DFT results

formula	symmetry	system	functional	remark	result	lab value
Ca2Mg4AsN3	Cm	neutral V_As defect, 50-atom cell	DFT (PBE)	-	avg. 1NN radial relaxation around the defect (+ outward, − inward) -0.079 Å; largest atomic shift in the host crystal 0.618 Å	-
cuprostibite (Cu2Sb)	-	(001)-oriented surface, 6.1 Å film	MACE-MPA-0 (machine-learned potential)	-	E_surf 0.35 J/m²	-
WC-type NbN	P-6m2	(11-20) surface, 8.9 Å film	DFT (PBEsol)	doubtful: it includes the strain energy of another functional's geometry	E_surf 3.20 J/m²	-
SiO2	-	(0001) film, about 7 Å thick, with S for the outermost O	LAK	-	electron affinity 4.08 eV	-
PtTe	-	slab cut parallel to the (10-10) plane, about 7 Å thick	DFT-LDA	-	work function φ 4.84 eV	-
alpha-V2O5	-	(010)-oriented surface, 5.8 Å film	PBE+U	-	electron affinity 4.72 eV	V2O5 (Pmmn): electron affinity 6.46 eV
ZrTiO4	Pc	-	SevenNet-0 (machine-learned potential)	-	enthalpy of formation -3.21 eV atom⁻¹	ZrTiO4 (Pbcn): formation enthalpy -2024.1 kJ/mol (298 K)
Al2Se3	R3	neutral Se_i defect, 30-atom cell, Al-rich	DFT (PBEsol)	-	formation energy E_f 1.95 eV	-
Ga2AlBN4	Pm	neutral B vacancy, 32-atom cell, from the pure elements	DFT (PBEsol)	doubtful	formation energy E_f 6.83 eV	-
MgZn5O6	P3m1	P substituting for O (site 2 of 6), 1 in 18	DFT (PBE)	-	lattice parameter a 3.314 Å; c-axis length 16.10 Å; average of the 4 shortest interatomic distances from the doping site 2.283 Å; lattice volume change on a per-atom basis 3.184 %	-
SnGe3O8	Cmmm	neutral V_O defect (site 2 of 3), 24-atom cell	DFT-LDA	-	theoretical largest energy gap near the Fermi level 1.619 eV; theoretical gap between the highest occupied and lowest unoccupied levels 1.619 eV	-
PdPtSTe	Pmm2	neutral V_Te defect, 32-atom cell, from the pure elements	SevenNet-0 (machine-learned potential)	-	formation energy E_f 1.94 eV	-
CaZnCu4O6	Pmm2	-	LDA+U	-	D(E) averaged from about 0.4 eV below to about 0.4 eV above EF 0.302 states/eV per atom; mixing enthalpy with respect to Pmmn CaCu2O3 and Pmmn ZnCu2O3 -1.692 meV per atom	-
In2NP	R3m	neutral In vacancy (next to 4 P), 32-atom cell	PBE+D3(BJ)	doubtful	total magnetization of the cell 0.484 μ_B; highest spin magnetic moment among all atomic sites 0.068 μ_B	-
TaVH	Cm	-	WC	-	theoretical bandgap 0.00 eV	-
CaBe2As2	P-3m1	(11-20) surface, 7.7 Å film	WC	-	electron affinity 2.62 eV	-
TiVO4	P-421m	(100)-oriented surface, 9.1 Å film	DFT (PBEsol)	-	highest spin magnetic moment among all atomic sites 0.978 μ_B	-
diamond cubic Si	Fd-3m	-	DFT (PBEsol)	-	B0 94 GPa	bulk modulus 98 GPa (diamond)
rock-salt BaSe	-	-	PBE+D4	-	average volume per atom 35.8 Å³/atom	volume 35.94 Å³/atom (diffraction)
trigonal Se	P3121	I_Se defect, 1 in 27	r2SCAN+D3(BJ)	-	substitutional energy 0.91 eV	-
Cd2HgF6	Immm	-	PBE+D3	-	theoretical bandgap 2.24 eV	-
Sn	-	slab cut parallel to the (001) plane, about 9 Å thick, with Si for the outermost Sn	r2SCAN meta-GGA	-	D(E) averaged from about 0.2 eV below to about 0.2 eV above EF 0.453 states/eV per atom	-
wurtzite HgTe	-	(10-10)-oriented surface, 8.0 Å film	DFT (PBEsol)	-	ionisation energy 4.90 eV	HgTe (F-43m): ionisation energy 5.5 eV (photoelectric threshold)
FeCoNi	Imm2	(010)-oriented surface, 8.8 Å film	DFT (PBEsol)	-	E_surf 2.80 J/m²	-
Ga5As4Sb	R3m	(11-20)-oriented surface, 4.1 Å film	PET-MAD-S 1.6+D3(BJ) (machine-learned potential)	-	E_surf 0.64 J/m²	-
SnGe2SeTe2	P3m1	(11-20)-oriented surface, 4.2 Å film	MACE-MPA-0 (machine-learned potential)	-	E_surf 0.18 J/m²	-
Hf4Tl3	P6/mmm	-	DFT (PBEsol)	-	average volume per atom 21.7 Å³/atom	-
orthorhombic NiGe	Pnma	-	DFT (PBEsol)	doubtful: it includes the strain energy of another functional's geometry	enthalpy of formation -0.31 eV atom⁻¹	-
CaGa2As2	R-3m	(11-20)-oriented surface, 4.0 Å film	r2SCAN meta-GGA	doubtful: it includes the strain energy of another functional's geometry	E_surf 0.65 J/m²	-
zinc-blende CdSe	F-43m	(110) surface, 12.9 Å film	DFT (PBEsol)	-	average distance from each atom to its closest neighbor 2.593 Å; separation of the film's two opposite outermost atomic planes 11.15 Å; shortest interatomic distance d_min 2.571 Å	-
Pt3PdSi2	C222	Ag_Pd defect, 1 in 4	DFT (PBE)	-	substitutional energy 1.57 eV	-
Ga3Al2P2As3	R3m	(11-20)-oriented surface, 4.0 Å film	SCAN	doubtful: it includes the strain energy of another functional's geometry	E_surf 0.66 J/m²	-